formula; space group; case; method; remark; result; experiment
Na2MgSbBr; P4/nmm; -; optB86b-vdW; -; formation energy -0.9 eV atom⁻¹; -
Br24InLi6Sn8; C2, No. 5; (111) surface plane; r2SCAN; perhaps lowered by a distortion; surface energy 0.1 J m⁻²; -
BiLi6O8Ta; P2, No. 3; (011) surface plane; r2SCAN; -; surface energy 0.8 J m⁻²; -
As2Ba2O7; C2/c, No. 15; -; HSE06; -; formation energy -2.2 eV atom⁻¹; -
AlH3Mo3N8OSi2; Cm, No. 8; -; r2SCAN+D4; -; cell volume per atom 10 Å³/atom; -
CaNb2O6; P21/c; -; HSE06; -; computed E_gap 4.7 eV; -
Ti8O15; C2/m; -; r2SCAN; -; bulk modulus K 82 GPa; -
BaN4OSm2W; I4/mcm, No. 140; -; r2SCAN; -; "density 8.32 g/cm3; decomposition energy ΔEd (compound minus competing phases) -11 meV per atom"; -
Cd2Sn2As3P; C2; -; r2SCAN+rVV10; -; formation energy -0.2 eV atom⁻¹; -
CsLi3Ni10O18Te2; C2/m, No. 12; -; r2SCAN+U; -; formation energy -1.4 eV atom⁻¹; -
Cd2GeSiP4; I-4; (110) surface; r2SCAN; -; surface energy 0.8 J m⁻²; -
As2CaPd2; Pccn, No. 56; (021) surface plane; r2SCAN; -; surface energy 0.7 J m⁻²; -
As4Hg7I6Sn; P213, No. 198; -; r2SCAN+rVV10; -; cell volume per atom 32 Å³/atom; -
Ga2P2HCl; Pmn21; (010) surface; band alignment in G0W0 (on r2SCAN's bands); -; "quasiparticle ionisation energy (IE) from G_0W_0 7.44 eV; depth of the G0W0 conduction band minimum below the vacuum level at the most stable surface 4.22 eV"; -
ordered Pd2In0.5Al0.5; Pmn21, No. 31; -; r2SCAN+rVV10; -; formation energy -0.7 eV atom⁻¹; -
rock-salt SnTe; -; -; r2SCAN; -; formation energy -0.3 eV atom⁻¹; formation enthalpy = -60.67 kJ/mol (298 K, mass spectrometry of the vapour)
ordered Hg0.75Zn0.25S; I-42m, No. 121; -; HSE06; -; "computed min. direct gap 0.97 eV; computed E_gap with SO coupling 0.97 eV; density 6.80 g/cm3; decomposition energy ΔEd (compound minus competing phases) 7 meV per atom"; -
As4NiSi2Sn; I-42m, No. 121; -; HSE06+D3; -; density 5.27 g/cm3; -
CaAs2O6; P-31m; (11-22) surface; r2SCAN; -; surface energy 0.9 J m⁻²; -
Al2MgO4; P4122, No. 91; -; r2SCAN+U; -; formation energy -3.3 eV atom⁻¹; Al2MgO4 (spinel, Fd-3m): formation enthalpy = -2299.3 kJ/mol, or -3.4044 eV/atom (298 K)
Ca5O6Zn; C2/m, No. 12; (10-1) surface plane; r2SCAN; -; surface energy 0.7 J m⁻²; -
Na2O5Si2; P2/c, No. 13; -; r2SCAN; -; magnetization M 0.0 μB/atom; -
Al2O3; Pm, No. 6; -; r2SCAN; -; bulk modulus K 165 GPa; Al2O3 (corundum, R-3c): bulk modulus = 251 GPa
K2Sc6Se9; P-31m; -; r2SCAN; -; cell volume per atom 25 Å³/atom; -
LiBaTeF; P4/nmm; (001) surface; r2SCAN+rVV10; a learned potential puts a cut that couldn't be used 0.08 J/m² lower; "ionization potential (semilocal DFT) 3.51 eV; semilocal electron affinity χ = E_vac − EC 0.47 eV"; -
IrNiSn2; P-3m1, No. 164; -; r2SCAN; -; cell volume per atom 18 Å³/atom; -
C3N6Sc2; P63/mcm, No. 193; -; r2SCAN; -; "shear modulus μ 19 GPa; elastic modulus (E) 50 GPa"; -
BaP3SnY; C2/m, No. 12; ISPIN = 1; r2SCAN; -; formation energy -1.0 eV atom⁻¹; -
K2CdO2; Pbcn; -; r2SCAN+rVV10; -; bulk modulus K 49 GPa; -
NaBa4SiS4; I-4; -; r2SCANh; -; "computed min. direct gap 2.06 eV; computed E_gap with SO coupling 2.01 eV; density 3.82 g/cm3; decomposition energy ΔEd (compound minus competing phases) 48 meV per atom"; -
C13Ti3W10; P63/mmc, No. 194; -; r2SCAN; -; formation energy -0.4 eV atom⁻¹; -
NaBiNiWO6; P21; -; r2SCANh; -; cell volume per atom 12 Å³/atom; -